DFT results

With DFT (PBE), we obtain for the (11-20) face of wurtzite InN (5.3-Å-thick slab) a valence band maximum below the vacuum level of 5.3 eV.
Calculations on PdPtSe4 [P2_1/c] with DFT (PBE) yield a N(E) within ~0.4 eV of EF of 0.583 states/eV per atom.
With DFT (PBE), we obtain for a 2D sheet of GaS (+1.2% in-plane biaxial strain) a cell parameter a of 3.680 angstrom and a separation of the outermost nuclei along the surface normal of 4.626 angstrom.
Calculations on the (11-20) face of CGeSi2 [P3m1] (5.1-Å-thick slab) with DFT (PBEsol) yield an E_vac − EF of 5.0 eV.
Calculations on cubic GaN with PET-OMat-S (machine-learned potential) yield a volume of 12 Å3/atom. Experimentally, GaN (P63mc) has a volume of 11.52 Å³/atom (diffraction).
Calculations on the (010) face of Al2Ti [Cmmm] (6.0-Å-thick slab) with optB88-vdW yield an E_vac − EF of 4.5 eV.
Calculations on the (001) face of lacunar spinel GaNb4Se8 (10.4-Å-thick slab) with DFT (PBEsol) yield a nearest-neighbor distance averaged over all atoms of 2.480 angstrom, a vertical distance between the film's topmost and bottommost nuclei of 8.183 angstrom and a minimum distance between any two atoms of 2.434 angstrom.
With SevenNet-l3i5 (machine-learned potential), we obtain for ordered CuHf0.5Zr1.5 [Cm] (remark: doubtful: it relaxed to a cell whose proportions differ from the given one's by over 8%) a shear modulus (VRH average) of 16.57 GPa, a Young's modulus E in the Hill approximation of 46.84 GPa, an ω_max(Γ) of the simulation cell of 184.7 1/cm and a mixing energy relative to CuZr2 and CuHf2 in the C2/m structure of 3.458 meV atom⁻¹.